In2CO (space group R3m) was studied in SevenNet-l3i5 (machine-learned potential), where its average volume per atom equals 17.0 A^3/atom. cubic BP was studied in CHGNet 0.3.0 (machine-learned potential), where its average volume per atom equals 11.7 A^3/atom. When BP (F-43m) is measured, the volume is 11.77 Å³/atom (diffraction). CsH2PO4 (space group P21/m) was studied in PBEsol, where its average volume per atom equals 14.5 A^3/atom. In experiments on CsH2PO4 (P21/m), the volume is 14.67 Å³/atom (diffraction). Within r2SCAN+rVV10, MgSc7 (space group P-6m2) is found to have an average volume per atom of 24.5 A^3/atom. Within PBE, TiTaNbC3 (space group Imm2) is found to have an average volume per atom of 10.9 A^3/atom. hcp Zn (space group P63/mmc) was studied in PBE+D3, where its average volume per atom equals 14.6 A^3/atom. In the lab, Zn (P63/mmc) shows a volume of 15.21 Å³/atom (diffraction). In5GaSe5S (space group Cm) was studied in PBE+D3(BJ), where its average volume per atom equals 27.9 A^3/atom. GeI2 (space group R-3m) was studied in LDA, where its average volume per atom equals 33.9 A^3/atom. Measurements on GeI2 (P-6m2) find a volume of 32.94 Å³/atom (diffraction). Within MACE-MPA-0 (machine-learned potential), ordered Ta0.5Nb0.5C (space group Pm) is found to have an average volume per atom of 12.3 A^3/atom. wurtzite InAs (space group P63mc) was studied in PBE, where its average volume per atom equals 29.6 A^3/atom. Experiment gives InAs (F-43m) a volume of 27.79 Å³/atom (diffraction). bcc Au was studied in EAM (force field), where its average volume per atom equals 17.3 A^3/atom. In experiments on Au (Fm-3m), the volume is 16.96 Å³/atom (diffraction). Na2TaNbO6 (space group R3m) was studied in MACE-MPA-0+D3(BJ) (machine-learned potential), where its average volume per atom equals 12.6 A^3/atom. Within r2SCAN, Al4NAs2P (space group Pmm2) is found to have an average volume per atom of 18.3 A^3/atom. GaP was studied in PET-OMat-S+D3(BJ) (machine-learned potential), where its average volume per atom equals 20.2 A^3/atom. Measurements on it find a volume of 20.24 Å³/atom (diffraction). Ti3SiC4 (space group P-43m) was studied in PBEsol, where its average volume per atom equals 12.3 A^3/atom. Within revPBE, ordered Ti0.4Zr0.6N (space group Immm) is found to have an average volume per atom of 11.4 A^3/atom. InGaAlAs3 (space group Pm) was studied in PET-OMat-S (machine-learned potential), where its average volume per atom equals 25.5 A^3/atom. Co2PtAl (space group I4/mmm) was studied in EAM (force field), where its average volume per atom equals 13.1 A^3/atom. Within TPSS, fcc Y (space group Fm-3m) is found to have an average volume per atom of 31.8 A^3/atom. When Y (P63/mmc) is measured, the volume is 33.18 Å³/atom (diffraction). Within MACE-MPA-0+D3(BJ) (machine-learned potential), Bi2Sb4Te9 (space group Cm) is found to have an average volume per atom of 32.4 A^3/atom. Pd2Ga (space group Pnma) was studied in PET-OMat-S (machine-learned potential), where its average volume per atom equals 15.0 A^3/atom. Experimentally, Pd2Ga (Pnma) has a volume of 14.43 Å³/atom (295 K, diffraction). Ir2GaPb (space group P-6m2) was studied in PBE, where its average volume per atom equals 19.3 A^3/atom. YSc3AlN5 (space group Cm) was studied in PET-OMAD-S (machine-learned potential), where its average volume per atom equals 11.3 A^3/atom. Si7GeC3Sn3 (space group Cm) was studied in PET-MAD-S 1.6 (machine-learned potential), where its average volume per atom equals 18.1 A^3/atom. SrPd4Pt (space group Cmmm) was studied in PBE, where its average volume per atom equals 19.0 A^3/atom. GeSi2O6 (space group C2) was studied in MACE-MPA-0 (machine-learned potential), where its average volume per atom equals 13.6 A^3/atom. Within revPBE, InZnSiN3 (space group Cc) is found to have an average volume per atom of 12.4 A^3/atom. Within GFN1-xTB (tight binding), luzonite-type In0.25Ga0.75N is found to have an average volume per atom of 13.8 A^3/atom. SnSb2Te4 (space group R-3m) was studied in rev-vdW-DF2, where its average volume per atom equals 32.6 A^3/atom. Measurements on it find a volume of 31.94 Å³/atom (diffraction). Within PBE, cubic BAs (space group F-43m) is found to have an average volume per atom of 13.9 A^3/atom. Experimentally, it has a volume of 13.63 Å³/atom (diffraction). Within PBE, CaMg2S3O12 (space group P6_3/m) is found to have an average volume per atom of 13.0 A^3/atom. tetragonal SrHfO3 (space group I4/mcm) was studied in SevenNet-0 (machine-learned potential), where its average volume per atom equals 13.9 A^3/atom.